- Ba3Zr2S7 (P42/mnm): GGA-PBE lattice constant a 7.150 Å, cell parameter along the c axis 25.427 Å; vs observed: a = 7.071, c = 25.418 Å (n=2 Ruddlesden-Popper, tetragonal, single crystal, 100 K, single-crystal X-ray diffraction)
- Bi₄Pd₃Ce₃ (I4̄3d): revTPSS lattice constant a 9.914 Å; vs observed: a = 10.058 Å (cubic Y3Sb4Au3 type, XRD)
- CsScSe₂O₆ (Pnma): revPBE (remark: it relaxed far from the starting structure) lattice constant a 18.473 Å, b-axis length 5.725 Å, cell parameter along the c axis 7.444 Å; vs observed: a = 17.48, b = 5.604, c = 6.992 Å (298 K, diffraction, on the paper's own axes)
- La3Te4 (I-43d): RPBE lattice constant a 9.794 Å; vs observed: a = 9.619 Å (diffraction)
- MgBr2 (P-3m1): r2SCAN meta-GGA lattice constant a 3.845 Å, cell parameter along the c axis 6.526 Å; vs observed: a = 3.815 Å (CdI2 type)
- Cu2MnAl Heusler alloy (Fm-3m): B3LYP lattice constant a 6.034 Å; vs observed: a = 5.9 Å
- B2 AlNi (Pm3̄m): HSE06+D3 lattice constant a 2.823 Å; vs observed: a = 2.887 Å (B2)
- rutile-type IrO₂: r2SCAN meta-GGA lattice constant a 4.490 Å, cell parameter along the c axis 3.159 Å; vs observed: a = 4.49, c = 3.14 Å (rutile)
- CsCl-type AuCs (Pm3̄m): r2SCAN0 lattice constant a 4.307 Å; vs observed: a = 4.258 Å (single crystal, single-crystal structure refinement)
- Sn₂Hg₃K₂S₈ (Aea2): GGA-PBEsol lattice constant a 19.585 Å, b-axis length 9.868 Å, cell parameter along the c axis 8.511 Å; vs observed: a = 19.563, b = 9.853, c = 8.467 Å (293 K, diffraction, on the paper's own axes)
- ZnTe (F-43m): revTPSS lattice constant a 6.110 Å; vs observed: a = 6.101 Å (powder, X-ray diffraction)
- VNa₃B₆O₁₃ (P2₁2₁2₁): GGA-PBEsol lattice constant a 7.685 Å, b-axis length 10.226 Å, cell parameter along the c axis 12.585 Å; vs observed: a = 7.736, b = 10.188, c = 12.57 Å (273 K, diffraction, on the paper's own axes)
- CsInCl3 (I4/m): PBE+D3 lattice constant a 17.044 Å, cell parameter along the c axis 11.073 Å
- chalcopyrite SnZnSb₂: HSE06 hybrid DFT lattice constant a 6.321 Å, cell parameter along the c axis 12.680 Å; vs observed: a = 6.273, c = 12.546 Å (chalcopyrite, 298 K)
- Ga₅Y₃O₁₂ garnet: DFT-LDA lattice constant a 12.136 Å; vs observed: a = 12.273 Å (diffraction)
- RhLa (Cmcm): optB88-vdW lattice constant a 3.982 Å, b-axis length 11.300 Å, cell parameter along the c axis 4.220 Å
- AuSrSi₃ (I4mm): HSE06 hybrid DFT lattice constant a 4.403 Å, cell parameter along the c axis 9.998 Å; vs observed: a = 4.409, c = 9.947 Å
- B1 MgO: HSEsol lattice constant a 4.174 Å; vs observed: a = 4.2 Å (fcc)
- MoF₅ (C2/m): r2SCAN+U+rVV10 lattice constant a 9.359 Å, b-axis length 14.082 Å, cell parameter along the c axis 4.917 Å, crystallographic angle β 98.99 degrees; vs observed: a = 9.472, b = 14.12, c = 5.086 Å (single crystal, 100 K, single-crystal XRD, on the paper's own axes)
- TaPt3 (P21/m): GGA-PBE lattice constant a 4.929 Å, crystallographic angle β 100.63 degrees
- KOH (P21/c): r2SCAN meta-GGA lattice constant a 5.596 Å, b-axis length 3.965 Å, cell parameter along the c axis 7.840 Å, crystallographic angle β 110.85 degrees; vs observed: a = 5.947 Å (77 K, neutron powder diffraction, on the paper's own axes)
- cyanospinel K₂ZnC₄N₄: rVV10 lattice constant a 12.439 Å; vs observed: a = 12.57 Å (H1_1 (spinel type), diffraction)
- orthorhombic YF₃ (Pnma): LAK lattice constant a 6.440 Å, b-axis length 6.910 Å, cell parameter along the c axis 4.384 Å; vs observed: a = 6.367, b = 6.858, c = 4.393 Å (orthorhombic beta-YF3 type, 293 K, Pnma setting, X-ray diffraction, on the paper's own axes)
- demicheleite-(Cl) (BiSCl): BLYP (remark: it relaxed far from the starting structure) lattice constant a 8.066 Å, b-axis length 4.114 Å, cell parameter along the c axis 13.281 Å; vs observed: a = 7.7, b = 4, c = 9.87 Å (diffraction, on the paper's own axes)
- Na2Ti2As2O (I4/mmm): optB88-vdW lattice constant a 4.057 Å, cell parameter along the c axis 15.232 Å; vs observed: a = 4.079, c = 15.316 Å (anti-K2NiF4 type, 280 K, powder neutron diffraction)
- CaGeO₃ perovskite (Pnma): rVV10 lattice constant a 5.405 Å, b-axis length 7.575 Å, cell parameter along the c axis 5.347 Å; vs observed: a = 5.27, b = 7.447, c = 5.261 Å (single crystal, 295 K, single-crystal X-ray diffraction, on the paper's own axes)
- L12 SnPd₃ (Pm3̄m): r2SCAN+rVV10 lattice constant a 3.984 Å; vs observed: a = 3.978 Å (ordered Cu3Au type)
- Th₂S₃ (Pnma): B3LYP lattice constant a 10.949 Å, b-axis length 3.970 Å, cell parameter along the c axis 11.279 Å; vs observed: a = 10.99, b = 3.96, c = 10.85 Å (diffraction, on the paper's own axes)
- Pb₃O₄ (P4₂/mbc): optB88-vdW lattice constant a 8.921 Å, cell parameter along the c axis 6.740 Å; vs observed: a = 8.788, c = 6.551 Å
- Be (P6₃/mmc): PBE+D3 lattice constant a 2.216 Å, cell parameter along the c axis 3.495 Å; vs observed: a = 2.29, c = 3.58 Å (hexagonal)
- MgTa2O6 (P42/mnm): HSE06 hybrid DFT lattice constant a 4.723 Å, cell parameter along the c axis 9.185 Å; vs observed: a = 4.719, c = 9.2 Å (tri-rutile, powder, diffraction)
- L12 Rh₃Th: DFT-LDA lattice constant a 4.039 Å; vs observed: a = 4.146 Å (diffraction)